Calculated properties

Ni4B3 (Pnma) | DFT-PBEsol | cell parameter a: 11.817 Å | lattice constant b: 2.982 Å | c lattice constant: 6.494 Å [observed: a = 11.954, b = 2.982, c = 6.568 Å (diffraction, on the paper's own axes)]
zinc-blende BP (F-43m) | optB88-vdW | elastic stiffness constant C33: 339 GPa | elastic stiffness constant C44: 185 GPa | elastic stiffness constant C66: 185 GPa [observed: C44 160 GPa (zincblende, 298 K, Brillouin scattering)]
BaFe₁₂O₁₉ (P6₃/mmc, #194) | HSE06+D3 (remark: D3 may have made this false) | m_spin(Fe): 3.99 Bohr magnetons | m_spin(O): 0.39 Bohr magnetons [observed: ordered moment 4.27 μB (single crystal, for Fe, 4 K, single-crystal neutron diffraction)]
AlNbNi₂ (Fm3̄m, #225) | MS2 | cell parameter a: 5.937 Å [observed: a = 5.969 Å (experimental value quoted from Waki et al.)]
pyrochlore Hf₂La₂O₇ (Fd3̄m, #227) | DFT (LDA) | cell volume per atom: 14 Å³ per atom
L12 CrPt3 (Pm-3m) | vdW-DF-cx | cell parameter a: 3.873 Å [observed: a = 3.873 Å (diffraction)]
Au (Fm3̄m, #225) | rev-vdW-DF2 | cell parameter a: 4.127 Å [observed: a = 4.08 Å (fcc)]
B₄C (Cm, #8) | SCAN (remark: in the model cell's axes, which needn't be the real crystal's) | elastic stiffness constant C11: 532 GPa | elastic stiffness constant C12: 98.7 GPa | elastic stiffness constant C13: 93.1 GPa | elastic stiffness constant C33: 585 GPa | elastic stiffness constant C44: 220 GPa | elastic stiffness constant C66: 200 GPa